{"formula": "CsFeF6", "sg": "R-3m", "xc": "r2SCAN meta-GGA", "remark": "without LO-TO splitting", "highest-frequency Γ mode without LO–TO splitting [cm-1]": 682}
{"formula": "LaCo3Pd2", "sg": "Cmmm", "case": "-3% uniaxial strain along [010]", "xc": "DFT (PBEsol)", "remark": "without LO-TO splitting", "highest-frequency Γ mode without LO–TO splitting [cm-1]": 300}
{"formula": "Ru7Ir", "sg": "Cmm2", "xc": "GFN1-xTB (tight binding)", "remark": "without LO-TO splitting", "highest-frequency Γ mode without LO–TO splitting [cm-1]": 192}
{"formula": "PdPb2", "sg": "I4/mcm", "case": "on the lattice of PdIn2", "xc": "PET-MAD-S 1.6 (machine-learned potential)", "remark": "without LO-TO splitting", "highest-frequency Γ mode without LO–TO splitting [cm-1]": 194}
{"formula": "HfNbSn", "sg": "I4/mmm", "xc": "r2SCAN meta-GGA", "remark": "without LO-TO splitting", "highest-frequency Γ mode without LO–TO splitting [cm-1]": 244}
{"formula": "Ag2CdI4", "sg": "I-42m", "xc": "DFT (PBEsol)", "remark": "without LO-TO splitting", "highest-frequency Γ mode without LO–TO splitting [cm-1]": 144}
{"formula": "2H-VS2", "sg": "P63/mmc", "xc": "rVV10", "remark": "without LO-TO splitting", "highest-frequency Γ mode without LO–TO splitting [cm-1]": 404, "expt.": "VS2 (P-3m1): highest zone-centre phonon 390 cm⁻¹ (powder, 5 K, far-infrared absorption in a CsI pellet)"}
{"formula": "Cu2In2Sb", "sg": "P-3m1", "xc": "r2SCAN meta-GGA", "remark": "without LO-TO splitting", "highest-frequency Γ mode without LO–TO splitting [cm-1]": 148}
{"formula": "β-Bi2Ti4O11", "case": "-2% (001) biaxial strain", "xc": "DFT (PBEsol)", "remark": "without LO-TO splitting", "highest-frequency Γ mode without LO–TO splitting [cm-1]": 891}
{"formula": "BiAsSe2Te", "sg": "P21/m", "case": "at 3 GPa", "xc": "optB88-vdW", "remark": "without LO-TO splitting", "highest-frequency Γ mode without LO–TO splitting [cm-1]": 207}
{"formula": "InBi", "sg": "P4/nmm", "case": "+2.25% shear strain between [100] and [001]", "xc": "PET-OMat-S (machine-learned potential)", "remark": "without LO-TO splitting", "highest-frequency Γ mode without LO–TO splitting [cm-1]": 128}
{"formula": "YGeS", "sg": "P4/nmm", "xc": "DFT (PBEsol)", "remark": "without LO-TO splitting", "highest-frequency Γ mode without LO–TO splitting [cm-1]": 291}
{"formula": "CH4", "sg": "I-43m", "xc": "HSE06+D3", "remark": "without LO-TO splitting", "highest-frequency Γ mode without LO–TO splitting [cm-1]": 3164}
{"formula": "W2IrRh", "sg": "I4/mmm", "xc": "DFT (PBEsol)", "remark": "without LO-TO splitting", "highest-frequency Γ mode without LO–TO splitting [cm-1]": 226}
{"formula": "Hg4SSe2Te", "sg": "C2/m", "xc": "PET-OMAD-S (machine-learned potential)", "remark": "without LO-TO splitting", "highest-frequency Γ mode without LO–TO splitting [cm-1]": 176}
{"formula": "TiSiO4", "sg": "Cmmm", "xc": "DFT (PBEsol)", "remark": "without LO-TO splitting", "highest-frequency Γ mode without LO–TO splitting [cm-1]": 849}